Calculated properties

SG4 run on L10 PtHg(110) slab, 12.6 Å slab finished: WF = 4.6 eV
PET-OMat-S (machine-learned potential) run on PtAg3Zn4 (space group P4/mmm) (remark: doubtful: it relaxed to a cell whose proportions differ from the given one's by over 8%) finished: lowest optical phonon frequency at Γ (imaginary shown as negative) = 37.68 cm⁻¹
DFT-PBEsol run on Ni3AsS (space group Pmc21) finished: lowest optical phonon frequency at Γ (imaginary shown as negative) = 49.73 cm⁻¹
DFT-PBEsol run on FeNi6 (space group Immm) finished: heat of formation = 0.0 eV/atom
MN12-SX run on Cs2MgZnTl2F8 (space group Amm2) finished: calculated band gap = 5.3 eV
BEEF-vdW run on Zn3Al (space group I4/mmm), neutral Zn-on-Al antisite, 32-atom cell finished: average DOS within approximately ±0.4 eV of the Fermi level = 0.300 states/eV per atom
vdW-DF3-opt2 run on HfZrCu6(11-20) slab (space group R-3), 11.1 Å slab finished: average DOS within approximately ±0.2 eV of the Fermi level = 0.492 states/eV per atom
r2SCAN+SOC run on ScInS2 (space group P63/mmc) finished: calculated smallest direct gap = 1.672 eV
DFT-r2SCAN run on TaFe (space group Pm-3m), neutral Ta-site vacancy (VTa), Ta-rich environment, 32 atoms per supercell finished: defect formation energy = 3.8 eV
TASK run on PuIn(101) slab (space group P4/mmm), 10.5 Å slab finished: magnetic moment = 3.0 μB/atom
DFT-PBEsol run on MgZr4InC2 (space group P-6m2), substitutional Zn on the In site (ZnIn), 1/4 substitution finished: average DOS within approximately ±0.4 eV of the Fermi level = 0.617 states/eV per atom
WC run on enargite-type Cu3PSe4, substitutional Bi on the P site (BiP), 1/4 substitution finished: calculated largest energy gap near the Fermi level = 0.407 eV, calculated E_gap (HOMO-LUMO) = 0.000 eV [experiment: undoped Cu3PSe4 (Pmn21): band gap 1.4 eV (powder, 295 K, diffuse reflectance)]
DFT-PBEsol run on W2CoPt (space group I4/mmm) finished: lowest optical phonon frequency at Γ (imaginary shown as negative) = 127.7 cm⁻¹
DFT-PBEsol run on NiAgCu2In2 (space group P3m1), Pd substituting for Ag, 1 in 6 finished: substitution energy E_sub = -0.7 eV
r2SCAN+SOC run on HfNb2Si2(100) slab (space group P4/mbm), 10.2 Å slab finished: calculated band gap = 0.0 eV
DFT-HSE06 run on ScPd4Au3(100) slab (space group I4/mmm), 8.2 Å slab finished: WF = 4.7 eV
DFT-r2SCAN run on Ga5PSb4 (space group I-4), neutral Sb-on-P antisite, 40-atom cell, from the pure elements finished: defect formation energy = 0.6 eV
PET-OMAD-S (machine-learned potential) run on Ti2Nb2In (space group C2/m) finished: lowest optical phonon frequency at Γ (imaginary shown as negative) = 34.78 cm⁻¹
DFT-r2SCAN run on Fe5GaAl4(110) slab (space group P4/mmm), 8.1 Å slab finished: average DOS within approximately ±0.2 eV of the Fermi level = 0.612 states/eV per atom, spin polarization around the Fermi energy = -36.53 %, maximum local spin moment = 2.642 μ_B
DFT-r2SCAN run on HfAuAl (space group P63/mmc) finished: cell parameter a = 4.419 Å, length of lattice vector c = 6.328 Å
DFT-r2SCAN run on soluble anhydrite (CaSO4) (space group P6422), substitutional vanadium on the S site, 1/6 substitution finished: cell parameter a = 7.027 Å, length of lattice vector c = 6.364 Å, mean distance between the dopant and its 4 nearest neighbours = 1.696 Å, change in cell volume per atom = 2.774 %
DFT-PBEsol run on PtSeTe (space group C2/m), neutral H interstitial defect (H_i), calculated in a cell of 36 atoms finished: max. displacement of host atoms = 0.608 Å
DFT-HSE06 run on TiMoAg3Al3 (space group Pmmm) finished: average DOS within approximately ±0.4 eV of the Fermi level = 0.512 states/eV per atom
vdW-DF2 run on MgHgS2(100) slab (space group Pna21), 7.1 Å slab finished: E_vac − E_CBM = 4.2 eV
DFT-r2SCAN run on Pd2NiF8 (space group C2/m) (remark: not the ground state) finished: average DOS within approximately ±0.4 eV of the Fermi level = 0.383 states/eV per atom, spin polarization around the Fermi energy = -34.76 %, maximum local spin moment = 1.691 μ_B
DFT-r2SCAN run on ZrTiCo2Ni2Zn2 (space group P-4m2) finished: average volume per atom = 13 Å³ per atom
DFT-PBEsol run on LaBi2AlO6 (space group R3), neutral Bi vacancy (site 1 of 2), 30-atom cell, from the pure elements finished: defect formation energy = 4.6 eV
PET-OMat-S (machine-learned potential) run on Mg5Pt3(101) slab (space group I4/mcm), 11.7 Å slab finished: surface energy σ = 1.0 J/m^2
SevenNet-0 (machine-learned potential) run on Ba2OTe (space group P4/nmm), S substituting for O, 1 in 8 finished: substitution energy E_sub = 2.0 eV
DFT-r2SCAN run on SrMgInAl2 (space group Imm2) finished: cell parameter a = 4.507 Å, cell parameter along the b axis = 4.565 Å, length of lattice vector c = 12.08 Å
DFT-HSE06 run on CdSn4Te5(110) slab (space group I4), 20.9 Å slab finished: calculated smallest direct gap = 0.783 eV
r2SCAN+D3(BJ)-ATM run on Ta2NbAsP2 (space group Amm2) finished: average volume per atom = 16 Å³ per atom